rVV10 gives a neutral Se monovacancy (site 6 of 7) in Ga7AlTeSe7 in P3m1 (pure-element reservoirs, 48-atom supercell) a defect formation energy of 2.69 eV.
GGA-PBEsol predicts that RbSr2TaO5 (100) in Immm (slab thickness = 8.0 Å) has a specific surface energy of 0.80 J m-2.
PET-OMAD-S+D3(BJ) (machine-learned potential) predicts that InAl2Ga3Te3Se3 in Cm has a volume per atom of 26.1 Å3/atom.
GGA-PBEsol predicts that the (100) surface of YPd2Sn2 in P4/nmm (8.8 Å film) has a calculated E_gap of 0.00 eV.
r²SCAN predicts that lithium borocarbide (LiBC) in P63/mmc has a lattice constant a of 2.740 Å. Experiment gives it a = 2.75, c = 7.058 Å (hexagonal layered, ordered B-C layers, x-ray diffraction).
r²SCAN predicts that the (110) surface of LiTl in Pm-3m (12.1 Å film) (remark: doubtful) has a density of states within about 0.2 eV of the Fermi energy of 0.351 states/eV per atom.
r²SCAN predicts that In on the Ge site (4-fold site) in La2Zn4SnGe3 in C222 (1 out of 9) has a density of states within about 0.4 eV of the Fermi energy of 0.353 states/eV per atom.
HSE predicts that CaPd4In2 (100) in P42/mnm (slab thickness = 7.8 Å) (remark: doubtful: it includes the strain energy of another functional's geometry) has a specific surface energy of 1.08 J m-2.
GGA-PBEsol predicts that a (0001)-oriented slab of Rh2Pd3 (~11 Å thick ({111} of the parent cubic lattice), outermost Rh replaced by Ru) has a density of states within about 0.2 eV of the Fermi energy of 1.495 states/eV per atom.
AM05 gives In substituting for Ni in FePt2Ni in P4/mmm (1 in 8) (remark: doubtful) a total magnetization of the cell of 36.66 Bohr magnetons.
HSE gives MoMn2Si in C2/m a B0 of 285 GPa.
HSE predicts that a neutral Tl monovacancy (site 2 of 2) in Tl6SI4 in P4/mnc (calculated in a cell of 44 atoms) (remark: doubtful: a missing or small moment may come from starting with too little spin, or none) has a calculated largest energy gap near the Fermi level of 2.167 eV and a calculated electronic gap between occupied and empty levels of 0.000 eV. In experiments on undoped Tl6SI4 (P4/mnc), the band gap is 2.04 eV (direct).
r²SCAN predicts that a (100)-oriented slab of Ti5Sn (thickness ~8 Å, Hf replacing the outermost Ti atoms) has a density of states within about 0.2 eV of the Fermi energy of 0.963 states/eV per atom.
GGA-PBEsol gives Nb5TiC6 (010) in C2/m (slab thickness = 4.7 Å) a specific surface energy of 3.68 J m-2.
HSE gives Ti4CuSi4 (010) in C2/m (slab thickness = 5.4 Å) a calculated E_gap of 0.00 eV.
HSE gives a neutral Ge monovacancy (6-fold site) in SrNiGe3 in I4mm (pure-element reservoirs, 25-atom supercell) (remark: doubtful: it includes the strain energy of another functional's geometry) a defect formation energy of 1.36 eV.